Calculated properties

When Ge1 Mg1 Mn1 (100) (P4/nmm, #129) (5.8 Å thin film) is calculated with vdW-DF-C09, the density of states within about 0.2 eV of the Fermi energy is 0.699 states/eV per atom, the spin polarization ratio near the Fermi energy is -4.15 % and the maximum spin magnetic moment on a single atom is 3.207 Bohr magnetons.
When Ge1 Hf1 Mn1 (10-10) (P-62m, #189) (17.0 Å thin film) is calculated with r2SCAN meta-GGA, the density of states within about 0.2 eV of the Fermi energy is 0.482 states/eV per atom, the spin polarization ratio near the Fermi energy is 12.18 % and the maximum spin magnetic moment on a single atom is 3.364 Bohr magnetons.
When a (111)-oriented slab of Cu1 Ni3 (≈8 Å thick, Cu → Pt substitution at the outermost Cu sites) is calculated with DFT (PBE), the density of states within about 0.2 eV of the Fermi energy is 1.506 states/eV per atom, the spin polarization ratio near the Fermi energy is -69.37 % and the maximum spin magnetic moment on a single atom is 0.605 Bohr magnetons.
When a two-dimensional (2D) nanosheet of Hf1 Te10 Ti1 (Amm2, #38) (1 monolayer) is calculated with DFT (PBE) (remark: doubtful), the density of states within about 0.2 eV of the Fermi energy is 0.068 states/eV per atom.
We ran r2SCAN meta-GGA on Mo2 W1 (10-10) (P-3m1, #164) (15.3 Å thin film) and found that its density of states within about 0.2 eV of the Fermi energy is 0.570 states/eV per atom.
When Cu1 Si2 Zr1 (100) (P4/nmm, #129) (3.7 Å thin film) is calculated with DFT (PBEsol) (remark: doubtful), the density of states within about 0.2 eV of the Fermi energy is 0.663 states/eV per atom.
When AuCu3-type ScIn3 (111) (Pm-3m, #221) (7.7 Å thin film) is calculated with DFT (PBEsol) (remark: doubtful), the density of states within about 0.2 eV of the Fermi energy is 0.673 states/eV per atom.
When Ga5 Mo2 (100) (P4/mbm, #127) (4.6 Å thin film) is calculated with DFT (PBEsol), the density of states within about 0.2 eV of the Fermi energy is 0.473 states/eV per atom.
We ran DFT (PBE) on Ge1 Mo1 Si3 W1 (010) (Amm2, #38) (9.2 Å thin film) (remark: doubtful) and found that its density of states within about 0.2 eV of the Fermi energy is 0.517 states/eV per atom.
We ran PBE+D3(BJ) on Mo1 Nb1 S4 (Cm, #8) and found that its density of states within about 0.2 eV of the Fermi energy is 0.485 states/eV per atom.
When Si2 Ti1 Zr1 (010) (Pmc21, #26) (10.3 Å thin film) is calculated with DFT (PBEsol), the density of states within about 0.2 eV of the Fermi energy is 0.721 states/eV per atom.
When fct CoPt is calculated with DFT (PBE), the density of states within about 0.2 eV of the Fermi energy is 1.139 states/eV per atom, the average Fermi velocity is 3.794 10⁵ m/s, the spin polarization ratio near the Fermi energy is -64.50 % and the maximum spin magnetic moment on a single atom is 1.905 Bohr magnetons. As measured, it has an ordered moment of 1.7 μB (for Co, on a powder).